Computed values

| formula | space group | system | measured | method | remark | result |
|---|---|---|---|---|---|---|
| ordered Na0.5Li0.5Ta0.5Nb0.5O3 | R3, #146 | neutral O self-interstitial, 40-atom supercell, referenced to the pure elements | - | PBE | - | formation energy 1.4 eV |
| CoNiF4 | Cmmm, #65 | - | - | PBE | - | unit-cell parameter a 6.662 angstrom; b-axis length 6.683 angstrom; lattice constant c 3.179 angstrom; crystal density 4.543 g/cm^3; avg. NN distance rNN 2.026 angstrom; shortest interatomic contact 2.023 angstrom |
| Hf4Ti4C5 | C2/m, #12 | - | - | WC | doubtful: it includes the strain energy of another functional's geometry | ΔE_mix vs. R-3m Hf8C5 and R-3m Ti8C5 34.70 meV per atom |
| ordered W0.5Mo0.5Te2 | - | isolated sheet | - | PBE | - | ionization potential (IP) 4.7 eV |
| InAl2P2As | P3m1, #156 | (11-20) surface plane, film 6.0 angstroms in thickness | - | HSE06@PBE | - | theoretical minimum direct band gap 1.152 eV |
| Cs3Rb3Cl3IBr2 | Cmm2, #35 | substitutional Te impurity at the Br site, on 1 of 6 sublattice sites | - | PBEsol | - | unit-cell parameter a 5.815 angstrom; b-axis length 17.45 angstrom; lattice constant c 8.377 angstrom; average distance from the impurity site to the 14 nearest atoms 3.908 angstrom; volume change per atom 1.015 % |
| ordered Mg0.5Zn0.5O | P-4m2, #115 | neutral antisite Mg on the Zn sublattice, calculated in a cell of 64 atoms | Mg0.5Zn0.5O (alloy, P63mc): band gap = 4.5 eV (film) | PBEsol | - | theoretical maximum gap around the Fermi energy 1.862 eV; theoretical energy of the lowest unoccupied state relative to the highest occupied state 1.862 eV |
| MnNbBr6 | P-31m, #162 | - | - | vdW-DF-C09 | - | C44 9.52 GPa; largest on-site spin moment 4.062 μB; polycrystalline Poisson's ratio ν (Hill average) 0.229 |
| paraelectric SbSI | - | neutral antisite Sb on the S sublattice, 24-atom supercell, referenced to the pure elements | - | PET-OMat-S+D3(BJ) (machine-learned potential) | - | formation energy 1.6 eV |
| ordered Cd0.4Zn0.6S | Cm, #8 | neutral Zn self-interstitial, 30-atom supercell, referenced to the pure elements | - | PBEsol+D3(BJ) | doubtful: it includes the strain energy of another functional's geometry | formation energy 2.1 eV |
| ordered Li2Si0.5Ge0.5O3 | Cm, #8 | (010) surface plane, film 14.2 angstroms in thickness | - | WC | doubtful: it includes the strain energy of another functional's geometry | surface energy 0.7 J/m^2 |
| NaZnSb | P4/nmm, #129 | (100) surface plane, film 6.6 angstroms in thickness | - | RPBE | doubtful: it includes the strain energy of another functional's geometry | surface energy 0.4 J/m^2 |
| Hg2ZnTe3 | C2, #5 | substitutional Ag impurity at the Hg site, on 1 of 8 sublattice sites | - | LDA | doubtful: it includes the strain energy of another functional's geometry | ΔE_sub 0.3 eV |
| L10 FeNi | P4/mmm, #123 | - | FeNi (alloy, Fm-3m): saturation moment per atom = 1.64 μB (magnetic induction) | PW91 | - | total magnetic moment per atom 1.6 Bohr magnetons per atom |
| In2SbBi | R3m, #160 | (11-20) surface plane, film 7.2 angstroms in thickness | - | HSE06 | - | theoretical VBM–CBM gap 0.7 eV |
| Bi2Se3 | Pnma, #62 | (100) surface plane, film 11.7 angstroms in thickness | - | PBE | - | electron affinity (EA) 4.4 eV |
| Fe2Pt3Ni | P2/m, #10 | (001) surface plane, film 19.8 angstroms in thickness | - | RPBE | - | vacuum work function 5.0 eV |
| L12 ScPd3 | Pm-3m, #221 | (111) surface plane, film 9.1 angstroms in thickness | - | PBEsol | - | surface energy 1.8 J/m^2 |
| AuTlSe2 | I-4m2, #119 | (100) surface plane, film 9.2 angstroms in thickness | - | LDA | - | vacuum work function 4.9 eV |
| CuPt-ordered In0.5Ga0.5Sb | R3m, #160 | substitutional Mg impurity at the Ga site, on 1 of 7 sublattice sites | - | PBEsol | - | ΔE_sub 0.0 eV |
| MoW2N3 | R32, #155 | - | - | PET-MAD-S 1.6 (machine-learned potential) | - | C44 94.05 GPa; polycrystalline Poisson's ratio ν (Hill average) 0.325 |
| AlB5O | C2/m, #12 | - | - | MACE-MPA-0 (machine-learned potential) | - | Voigt–Reuss–Hill shear modulus 82.95 GPa; Hill-averaged Young's modulus 216.7 GPa; ω_max(Γ) of the simulation cell 1051 cm-1; ΔE_mix vs. R-3m B6O and R-3m Al6O 175.5 meV per atom; polycrystalline Poisson's ratio ν (Hill average) 0.306; speed of sound (longitudinal, polycrystalline) 10.52 km/s |
| PdPb4 | Ccce, #68 | - | - | PBEsol | doubtful | density of states N(E) averaged over approximately EF ± 0.2 eV 0.505 states/eV per atom |
| Si3C2Ge | I-4m2 | - | - | MACE-MPA-0 (machine-learned potential) | - | Voigt–Reuss–Hill shear modulus 65.56 GPa; Hill-averaged Young's modulus 170.8 GPa; C11 243.7 GPa; C12 69.63 GPa; C13 111.0 GPa; C33 226.0 GPa |